Simulation summary

At the PBE0@PBE level, chalcopyrite BeN2Si (space group No. 122) (+1.2% uniaxial strain parallel to [001]) shows a calculated smallest direct gap of 5.579 eV.

At the LDA+SOC level, tetragonal InPPt2Y (space group No. 129) (P = 5 GPa) shows a density of states within about 0.2 eV of the Fermi level of 0.579 states/eV per atom.

At the DFT (LDA) level, Al3Pt (space group Pm-3m) shows a volume of 14.5 Å³ per atom.

At the DFT (PBEsol) level, rhombohedral Ge3Pt5Si2Ti5 (space group No. 160) (ε_biax = +2.4% in the (0001) plane, all other strains zero) shows a hole mass (harmonic mean over directions) of 0.674 m_e, an energy relative to the unstrained cell of 22.73 meV/atom and a mean in-plane stress, positive in tension of 8.630 GPa.

At the DFT (PBE) level, monoclinic GeN4Si2 (space group No. 6) (ε_biax = +2% in the (001) plane, all other strains zero) shows a calculated band gap of 2.95 eV.

According to PET-OMat-S (machine-learned potential), monoclinic CN5Ti6 (space group No. 12) ((001) in-plane biaxial strain of +1.5%) has a volume of 9.9 Å³ per atom.

According to hybrid DFT (HSE06), MnSe (space group R-3m) (-1% biaxial strain in the (0001) plane) has a largest spin moment on one atom of 4.441 μB.

At the HSE06@PBE level, a sheet of ordered WSe1.5Te0.5 (uniaxially strained in-plane by -1.5%, normal to a shortest lattice vector) (remark: doubtful) shows an electron affinity of 3.33 eV.

At the SevenNet-0 (machine-learned potential) level, monoclinic Hg2P3 (space group No. 12) (remark: doubtful: it relaxed to a cell whose proportions differ from the given one's by over 8%; without LO-TO splitting) shows a highest zone-center phonon frequency of 380 cm⁻¹.

At the SevenNet-l3i5 (machine-learned potential) level, Ba2CuTe3 (space group P-6) shows an elastic constant C11 of 33.32 GPa, an elastic constant C12 of 38.96 GPa, an elastic constant C13 of 17.46 GPa, an elastic constant C33 of 18.49 GPa and an elastic constant C44 of -0.30 GPa.

At the LDA (VWN) level, orthorhombic C3Ta2V (space group No. 71) ((100) in-plane biaxial strain of +2.4%) shows a density of states within about 0.2 eV of the Fermi level of 0.451 states/eV per atom.

At the DFT (PBEsol) level, AgCu2AuSn2 (space group I4mm) (at 1.5 GPa) shows a change in volume of -1.485 %.

According to DFT (PBE), hexagonal AgCo2Pd (space group No. 187) (+1.6% uniaxial strain parallel to [1-100]) has a mean transverse strain of -0.485 %.

At the HSE06@PBE level, YTaO4 (space group P-4m2) shows a calculated band gap of 4.36 eV. In experiments on YTaO4 (phase not stated), the optical gap is 5.0 eV (luminescence excitation spectrum).

At the DFT (LDA) level, W3NbS4Te4 (space group Pm) (remark: doubtful: it includes the strain energy of another functional's geometry) shows a formation energy of -0.51 eV per atom.

According to DFT (r2SCAN), InSe (space group Pnnm) (started as P21/c) (remark: doubtful: it includes the strain energy of another functional's geometry) has a formation energy of -0.63 eV per atom. In experiments on InSe (R3m), the formation enthalpy is -118 kJ/mol (at 298 K).

According to EAM (force field), tetragonal Co4Fe5Pd (space group No. 123) (remark: doubtful: it relaxed to a cell whose proportions differ from the given one's by over 8%) has a bulk modulus of 182 GPa.

According to DFT (PBE), Ti2Mo3Ni (space group Cm) has a volume of 15.3 Å³ per atom.

According to MACE-MPA-0+D3(BJ) (machine-learned potential), trigonal CrIn2O6 (space group No. 162) (+3% uniaxial strain parallel to [0001]) (remark: without LO-TO splitting) has a highest zone-center phonon frequency of 573 cm⁻¹.

According to HSE06@PBE, orthorhombic Al2As3In4P3 (space group No. 25) ((001) in-plane biaxial strain of -1%) has a calculated smallest direct gap of 1.397 eV.

At the DFT (PBE) level, Cs2CuInCl6 (space group Fm-3m) (remark: doubtful) shows a density of states within about 0.2 eV of the Fermi level of 0.088 states/eV per atom.

According to DFT (PBE), InAlSb2 (space group P-4m2) has a bulk modulus of 43 GPa.

According to DFT (PBEsol), lisitsynite (BKO6Si2) (+3% [001] uniaxial strain, lateral dimensions fixed) has an energy relative to the unstrained cell of 4.984 meV/atom and a uniaxial stress, positive in tension of 4.324 GPa.

According to AM05, RuIrCo (space group P3m1) (-1% uniaxial strain along [11-20]) has a density of states within about 0.4 eV of the Fermi level of 1.208 states/eV per atom and a largest spin moment on one atom of 1.299 μB.